{"compound": "Heusler Cu2CoSn", "system": "pressure: 2 GPa", "method": "LDA (VWN)", "calculated bandgap energy [eV]": 0.00}
{"compound": "PbHfO2S", "space_group": "P4/mmm", "method": "DFT-PBEsol", "average volume per atom [Å³/atom]": 17.1}
{"compound": "PbMg4SeTe4", "space_group": "R3m", "method": "DFT (LDA)", "remark": "doubtful", "hole effective mass m_h* harmonically averaged over directions [m₀]": 0.947}
{"compound": "Sb2CO5", "space_group": "Imm2", "system": "pressure: 4.5 GPa", "method": "DFT (LDA)", "remark": "doubtful", "hole effective mass m_h* harmonically averaged over directions [m₀]": 1.152}
{"compound": "LaNiSi", "space_group": "I41md", "system": "-3% biaxial strain in the (001) plane", "method": "WC", "electronic DOS in a window of about ±0.2 eV centered on the Fermi energy [states/eV per atom]": 0.787, "strain energy [meV per atom]": 18.56, "mean in-plane stress σ_∥ (positive = tensile) [GPa]": -4.847}
{"compound": "Sn6S", "space_group": "P-31c", "method": "GFN1-xTB (tight binding)", "average volume per atom [Å³/atom]": 20.0}
{"compound": "CdCoO2", "space_group": "Pmmm", "method": "DFT-PBEsol", "net magnetic moment μ [μB per atom]": 0.00}
{"compound": "WMoGeSi3", "space_group": "P4mm", "system": "+1% (001) biaxial strain", "method": "DFT-PBE", "electronic DOS in a window of about ±0.2 eV centered on the Fermi energy [states/eV per atom]": 0.111}
{"compound": "MgB2H8", "space_group": "P42nm", "system": "+0.5% (100) biaxial strain", "method": "MACE-MPA-0 (machine-learned potential)", "strain energy [meV per atom]": 0.065, "mean in-plane stress σ_∥ (positive = tensile) [GPa]": 0.238}
{"compound": "Mg2ZnO3", "space_group": "C2/m", "system": "-1% (010) biaxial strain", "method": "PET-OMAD-S (machine-learned potential)", "strain energy [meV per atom]": 2.281, "mean in-plane stress σ_∥ (positive = tensile) [GPa]": -3.821}
{"compound": "Ag3PS4", "space_group": "Pmn21", "method": "DFT-r2SCAN", "average volume per atom [Å³/atom]": 21.5, "experimental value": "volume = 21.32 Å³/atom (diffraction)"}
{"compound": "Cs2ScAgCl6", "space_group": "P4/mmm", "system": "ordering with P4/mmm symmetry, 33% of pairs unlike", "method": "CHGNet 0.3.0+D3(BJ) (machine-learned potential)", "ΔE vs. Fm-3m order [meV per atom]": 48.01}